Calculated properties

We ran HSE on HfS2 (Pbca, #61) and found that its theoretical energy band gap is 2.09 eV. In experiments on HfS2 (phase not stated), the band gap is 1.96 eV (single crystal, 298 K, indirect, E perpendicular to c, optical transmission).
When Mn2As5P3 (P1, #1) is calculated with GGA-PBEsol (remark: doubtful: the gap is so narrow that the bands may be crossed or inverted), the theoretical energy band gap is 0.07 eV.
When SeO2 (P42/mbc, #135) is calculated with r2SCAN+D3(BJ), the theoretical energy band gap is 4.05 eV.
When white tin (Sn) (+1% uniaxial strain parallel to [100]) is calculated with GGA-PBEsol, the theoretical energy band gap is 0.00 eV. In experiments on unstrained Sn (I41/amd), the band gap is 0 eV (a metal, no gap).
We ran SCAN on LiCs2SbBr6 (Fm-3m, #225) and found that its theoretical energy band gap is 2.57 eV.
We ran HSE on CdPb6STe6 (R3m, #160) and found that its theoretical energy band gap is 0.96 eV.
We ran DD-RSH-CAM on α-nitrogen (N) (external pressure of 2 GPa) and found that its theoretical energy band gap is 14.14 eV. Measurements on N2 (Pa-3) find an optical gap of 8.5 eV (film, 6 K, VUV absorption).
When PtMgLaGe2 (I-4m2, #119) is calculated with HSE, the theoretical energy band gap is 0.00 eV.
We ran HSE on Hg3Cd2Te5 (I-4m2, #119) and found that its theoretical energy band gap is 0.47 eV.
We ran HISS on TiAsPO6F2 (P3m1, #156) and found that its theoretical energy band gap is 5.02 eV.
We ran evGW0@r2SCAN on MgSc2SnO6 (R3) and found that its theoretical energy band gap is 6.22 eV.
We ran GGA-PBEsol on RhKTeSe (R3m, #160) and found that its theoretical energy band gap is 0.67 eV.